When W₂MoSe₆ (P6̄m2, hexagonal) is calculated with GFN1-xTB (tight binding) (remark: doubtful: it relaxed to a cell whose proportions differ from the given one's by over 8%), the electron effective mass m* is 1.07 m₀.
When Ca₂TeCl₂ (P3̄m1, trigonal) is calculated with LDA (VWN), the electron effective mass m* is 0.53 m₀.
We ran GGA-PBEsol on Ga₄Si₃GeO₁₄ (R3̄m, rhombohedral) and found that its electron effective mass m* is 0.26 m₀.
When C₈H₆N₂O₂S₄ (P1̄, triclinic) is calculated with HSE06+D3 (remark: doubtful), the electron effective mass m* is 1.08 m₀.
When KAgF₂ (Pmma, orthorhombic) is calculated with GGA-PBEsol, the electron effective mass m* is 0.44 m₀.
When zinc-blende CdSe (F-43m) (+0.75% uniaxial strain along [111]) is calculated with HSE, the electron effective mass m* is 0.11 m₀. In the lab, CdSe (F-43m) shows an electron mass of 0.119 m_e (film, doped, 10.5 nm, 4.2 K, cyclotron resonance).
We ran r²SCAN on CsPo (Pbam) and found that its electron effective mass m* is 0.75 m₀.
When CsNa₂AsSe₄ (I4̄2m, tetragonal) is calculated with r²SCAN, the electron effective mass m* is 0.78 m₀.
When C₆H₃F₃ (C2/c, monoclinic) is calculated with DFT-LDA, the electron effective mass m* is 3.86 m₀.
We ran r²SCAN+D3(BJ) on Sn₃S₅Te (P31m, trigonal) and found that its electron effective mass m* is 0.40 m₀.
We ran HSE on CaB₂O₄ (Cccm, orthorhombic) and found that its electron effective mass m* is 1.02 m₀.
We ran TASK on C₄H₁₀N₄S₂ (P1̄, triclinic) (pressure: 4 GPa) and found that its electron effective mass m* is 1.96 m₀.
When Ba₂Ca₂SbBiS (I4mm, tetragonal) is calculated with HSE, the electron effective mass m* is 0.24 m₀.
When SrCa₂WN₄ (Pmn2₁, orthorhombic) is calculated with vdW-DF2, the electron effective mass m* is 1.01 m₀.
When Mg₂CdHgTe₄ (I4̄, tetragonal) (-1.5% (001) biaxial strain) is calculated with GLLB-SC, the electron effective mass m* is 0.16 m₀.
When CuAlF₆ (P3̄, trigonal) is calculated with GGA-PBEsol (remark: doubtful), the electron effective mass m* is 3.67 m₀.